Al8Te3Se3S2 (P3m1)
functional: MACE-MPA-0+D3(BJ) (machine-learned potential)
elastic constant C44: 10.15 GPa

NaCl-type scandium antimonide
functional: PBE
elastic constant C44: 23.85 GPa

trigonal Te (P3221)
functional: SevenNet-0 (machine-learned potential)
remark: doubtful: it relaxed to a cell whose proportions differ from the given one's by over 8%
elastic constant C44: 10.65 GPa
Poisson's ratio (Hill average): 0.426
longitudinal speed of sound in a polycrystal: 3.104 km/s
transverse speed of sound in a polycrystal: 1.116 km/s
elastic Debye temperature: 118.0 K
experimental value: C44 32.7 GPa (trigonal, single crystal, 298 K), Poisson's ratio 0.33 (hexagonal), longitudinal speed of sound 2610 m/s (hexagonal, 293 K), transverse speed of sound 1.41 km/s (polycrystal, 98% dense, ultrasonic pulse-echo), Debye temperature 153 K (low-temperature value)

FeCo2Ni (P4/mmm)
functional: EAM (force field)
elastic constant C44: 104.9 GPa
Poisson's ratio (Hill average): 0.342
longitudinal speed of sound in a polycrystal: 5.250 km/s
transverse speed of sound in a polycrystal: 2.576 km/s
elastic Debye temperature: 384.9 K

CrMnBi2 (P-3m1)
functional: PET-OMat-S (machine-learned potential)
elastic constant C44: 45.70 GPa
Poisson's ratio (Hill average): 0.288
longitudinal speed of sound in a polycrystal: 3.152 km/s
transverse speed of sound in a polycrystal: 1.720 km/s
elastic Debye temperature: 199.9 K

BiSb3S6 (R3m)
functional: SevenNet-l3i5+D3(BJ) (machine-learned potential)
elastic constant C44: 30.15 GPa
Poisson's ratio (Hill average): 0.302

L12 ZrAl3 (Pm-3m)
functional: PBEsol
elastic constant C44: 80.34 GPa
Poisson's ratio (Hill average): 0.233
longitudinal speed of sound in a polycrystal: 6.962 km/s
transverse speed of sound in a polycrystal: 4.109 km/s
elastic Debye temperature: 528.4 K
experimental value: ZrAl3 (I4/mmm): Poisson's ratio 0.19 (single crystal), Debye temperature 577 K (single crystal, 295 K, from elastic constants, ultrasonic velocities)

Na3ClI2 (P-3m1)
functional: SevenNet-0 (machine-learned potential)
elastic constant C44: 9.84 GPa